formula  symmetry  system  method  remark  result  measured
RhPtAl2  P4/mmm  -  LAK  -  formation energy -1.1 eV per atom  -
orthorhombic Ta-Nb-W compound Ta2NbW5  Fmmm  -  SOGGA  -  volume 16 Å³ per atom  -
monoclinic ordered Al0.5Ga0.5P0.5Sb0.5  Pm  -  HSE06  doubtful: it includes the strain energy of another functional's geometry  formation energy -0.4 eV per atom  -
rhombohedral ordered Mg0.4Hg0.4Zn0.2Te  R3m  R3m configuration, 12% heteroatomic pairs  OFR2  doubtful: it includes the strain energy of another functional's geometry  formation energy -0.5 eV per atom  -
alpha-PdTi  -  uniaxially strained by -2.4% along [100]  r2SCAN  -  lattice constant a 4.451 Å; lattice constant b 2.801 Å; lattice constant c 4.922 Å; density 8.350 g/cm³; mean distance to the nearest neighbour 2.685 Å; shortest distance from Ti to its first shell of neighbours 2.685 Å  PdTi (Pmma): a = 4.55 Å (powder, X-ray diffraction, on the paper's own axes)
monoclinic ordered Pb2CdTe0.5S0.5Se2  C2  (100) in-plane biaxial strain of +1.6%  r2SCAN  -  volume 28 Å³ per atom  -
orthorhombic gold cadmium tin sulfide (Au2CdSnS4)  Pmn2_1  -  PBEsol  -  formation energy -0.2 eV per atom  -
triclinic C12H4I4Se2S4  P-1  external pressure of 2 GPa  r²SCAN+rVV10  -  volume 16 Å³ per atom  -
monoclinic Ca-Co-Pt compound Ca2CoPt3  C2/m  -  PET-OMat-S (machine-learned potential)  -  shear modulus (Hill average) 55.40 GPa; Young's modulus (Hill average) 143.0 GPa; Poisson's ratio (Hill average) 0.291; longitudinal speed of sound in a polycrystal 4.104 km/s; transverse speed of sound in a polycrystal 2.229 km/s; elastic Debye temperature 282.6 K  -
cubic cesium sodium iron bromide (Cs2NaFeBr6)  Fm-3m  -  PBEsol+SOC  not the ground state  computed band gap 0.3 eV  -
trigonal calcium manganese antimonide (CaMn2Sb2)  P-3m1  -  PBEsol  not the ground state; doubtful  net magnetic moment 1.2 μB per atom  -
monoclinic In3GaAs3Bi  Cm  -  PET-MAD-S 1.6+D3(BJ) (machine-learned potential)  without LO-TO splitting  highest zone-center phonon frequency 228 cm⁻¹  -
trigonal Pt-Ni-Cu-Al compound Pt2NiCuAl6  P3m1  -  HSE06  -  formation energy -0.8 eV per atom  -
orthorhombic lanthanum rhodium germanide (La3Rh4Ge4)  Immm  (001) in-plane biaxial strain of -3%  r2SCAN  -  longest distance from Ge to its first shell of neighbours 2.530 Å; strain normal to the (001) plane 3.124 %  -
trigonal zirconium nickel gallium antimonide (Zr2Ni4GaSb)  P-3m1  uniaxially strained by -1% along [1-100]  r2SCAN  -  lattice constant a 4.106 Å; lattice constant c 8.200 Å; density 8.384 g/cm³; mean distance to the nearest neighbour 2.520 Å; shortest distance from Sb to its first shell of neighbours 2.511 Å; longest distance from Sb to its first shell of neighbours 2.519 Å  -
orthorhombic Co2N (dicobalt nitride)  Pnnm  -  PBEsol  -  formation energy -0.1 eV per atom  -
monoclinic Si8H19AlCl2N2  P2_1  -  vdW-DF3-opt2  doubtful: it includes the strain energy of another functional's geometry  formation energy -0.2 eV per atom  -
cubic CsSbN2  Fd-3m  external pressure of 2 GPa  GW (G0W0 from HSE06)  -  computed smallest direct gap 2.309 eV  -
tetragonal tantalum vanadium silicide (TaVSi)  P4/nmm  -  PBEsol  without LO-TO splitting  highest zone-center phonon frequency 428 cm⁻¹  -
rhombohedral lithium copper fluoride (Li3CuF6)  R3  -  BEEF-vdW  -  net magnetic moment 0.2 μB per atom  -
rhombohedral tantalum zinc carbide (Ta2ZnC)  R-3m  using the Mo2ZnC cell parameters  r2SCAN  -  computed band gap 0.0 eV  -
monoclinic PtTiS2Se2  Pm  -  rev-vdW-DF2  -  formation energy -0.8 eV per atom  -
monoclinic Sr4PBr5  C2/m  -  r2SCAN  -  mean electron effective mass 0.53 electron masses  -
orthorhombic W-Ni-Ag-Au compound W2Ni2AgAu  Imma  -  r2SCAN  -  density of states within about 0.4 eV of the Fermi level 0.490 states/eV per atom  -
trigonal tantalum tungsten molybdenum sulfide (TaWMo2S8)  P3m1  -  HSE06+D3(BJ)  -  formation energy -1.1 eV per atom  -
tetragonal francium copper chloride (Fr2CuCl5)  P4/mmm  (001) in-plane biaxial strain of -0.75%  r2SCAN  -  volume 34 Å³ per atom  -
ordered Hf0.75Ti0.25S2  -  two-dimensional crystal, using the Hf3TiSe8 cell parameters  r2SCAN  -  computed band gap 1.2 eV  -
BePb4S3Se2  I4/mmm  -  r2SCAN  -  hole mass (harmonic mean over directions) 0.805 m_e  -
K5AuAs2  R-3m  -  MACE-MPA-0 (machine-learned potential)  -  lowest optical phonon at the zone centre (negative if imaginary) 44.98 cm⁻¹  -
trigonal lanthanum yttrium lutetium oxide (La3Y2LuO9)  P3m1  (10-10) in-plane biaxial strain of -0.75%  PBEsol  doubtful  hole mass (harmonic mean over directions) 3.868 m_e  -
monoclinic ordered Cs0.5Rb0.5NaCdO2  C2  (001) in-plane biaxial strain of -1.2%  PBEsol  -  computed band gap 1.3 eV  -
Y2ScZn6Al6  Fmmm  -2.4% uniaxial strain along [001]  HSE06  -  density of states within about 0.4 eV of the Fermi level 0.214 states/eV per atom; energy relative to the unstrained cell 5.437 meV/atom; uniaxial stress, positive in tension -4.115 GPa  -